Y-Ni-In compound YNi2In (space group P6_3/mmc), (10-10) face, 11.3 Å slab
functional: HSE12s
remark: doubtful: it includes the strain energy of another functional's geometry
surface formation energy: 1.61 J/m^2

Pt2Sn3 (space group R-3c)
functional: optB86b-vdW
DOS within ~0.4 eV of EF: 0.434 states/eV per atom

NiNbP2 (nickel niobium phosphide) (space group P6_3/mmc)
functional: PBEsol
bulk modulus B: 198 GPa

(11-20) BaBePH surface (space group P3m1), 9.9 Å slab
functional: HSE06
CBM depth below vacuum: 1.93 eV

Mg2ZnO3 (magnesium zinc oxide) (space group P4_2/mmc), Al atom occupying a Zn lattice site, 1 out of 8
functional: OFR2
remark: doubtful: it includes the strain energy of another functional's geometry
substitutional energy: -2.62 eV

C15 ScIr2
functional: r²SCAN
DOS within ~0.4 eV of EF: 0.752 states/eV per atom

ThRh2B2C (space group I4/mmm), S atom occupying a B lattice site, 1 out of 10
functional: r²SCAN+rVV10
DOS within ~0.4 eV of EF: 0.282 states/eV per atom

Ru-Co-Al compound Ru2CoAl3 (space group P4/nmm), (100) face, 4.1 Å slab
functional: HSE06
theoretical band gap: 0.00 eV

cubic La2O3 (space group Ia-3)
functional: AM05
remark: doubtful: it includes the strain energy of another functional's geometry
E_form: -3.44 eV atom⁻¹
experiment: La2O3 (P-3m1): formation enthalpy = -447.3 kcal/mol, or -3.879 eV/atom

(11-20) ordered Mg0.25Hg0.5Zn0.25S surface (space group R3m), 6.0 Å slab
functional: HISS
theoretical band gap: 3.07 eV

Sr2Cu2HfSe5 (strontium copper hafnium selenide) (space group C2/m)
functional: r²SCAN
theoretical band gap: 0.28 eV

(11-20) MgCd2SSe2 surface (space group P3m1), 9.7 Å slab
functional: r²SCAN
ionisation energy: 5.08 eV

Ru-Co-Ag compound RuCo2Ag (space group P3m1)
functional: PBEsol
DOS within ~0.2 eV of EF: 0.913 states/eV per atom
avg. Fermi velocity vF: 3.236 10⁵ m/s
near-EF spin polarization: -5.22 %
G_VRH: 81.41 GPa
Young's modulus (Voigt–Reuss–Hill average): 216.1 GPa
elastic stiffness c11: 367.9 GPa

CrGa4 (space group R-3m)
functional: r²SCAN+rVV10
DOS within ~0.4 eV of EF: 0.209 states/eV per atom

Pb3O4 (space group Pbam), Ca substituting for Pb (site 2 of 2), 1 in 12
functional: r²SCAN
theoretical widest band gap in the vicinity of the Fermi level: 1.444 eV
theoretical gap between the highest occupied and lowest unoccupied levels: 1.444 eV
experiment: undoped Pb3O4 (P42/mbc): band gap = 2.1 eV (powder, optical)

Ni-Cu compound Ni3Cu (space group C2/m), (010) face, 3.7 Å slab
functional: r²SCAN
DOS within ~0.2 eV of EF: 0.826 states/eV per atom
near-EF spin polarization: -63.64 %
max. atomic spin moment ms: 0.881 μB